Calculated properties

At the DFT-PBE level, PbSnBi2 (R3m) shows an average Fermi velocity of 3.259 10⁵ m/s. According to GFN1-xTB (tight binding), Al4NPAs2 (P-42m) (remark: without LO-TO splitting) has a highest optical phonon frequency at Γ of 404 cm⁻¹. According to DFT-PBE, Ti3TlC (Pm-3m) has an average DOS within approximately ±0.2 eV of the Fermi level of 0.823 states/eV per atom. According to DFT-PBE, In2PAs (I-42d) (+1% uniaxial strain along [001]) has a cell length a of 6.051 Å, a cell parameter along the c axis of 12.25 Å, a density of 4.970 g/cc, a mean distance to the closest neighbouring atom of 2.611 Å, a minimum first-shell distance around As of 2.672 Å and a longest As bond length in the first coordination shell of 2.672 Å. According to DFT-PBEsol, InGa3N4 (Amm2) has a theoretical lowest direct bandgap of 0.776 eV. As measured, In0.25Ga0.75N (alloy, wurtzite, P63mc) has a band gap of 2.71 eV (film, spectroscopic ellipsometry). According to DFT-PBEsol, FeTe (F-43m) (remark: not the ground state) has an average DOS within approximately ±0.4 eV of the Fermi level of 1.924 states/eV per atom, an electron spin polarization in an energy window around E_F of -57.72 %, a highest spin moment of any atom of 2.268 μB and an energy relative to the P63/mmc phase of 448.9 meV atom⁻¹. In experiments on FeTe (P4/nmm), the ordered moment is 2.3 μB (for Fe, approximate). At the DFT-PBEsol level, Bi3Sb2Te5 (R-3m) (+2% axial strain in the [0001] direction) shows an average DOS within approximately ±0.2 eV of the Fermi level of 0.582 states/eV per atom, an E_strain of 1.131 meV atom⁻¹ and a uniaxial stress (tension positive) of 0.422 GPa. At the DFT-PBEsol level, Pb4SnTe5 (I4/mmm) shows an effective mass of electrons of 0.12 m_e.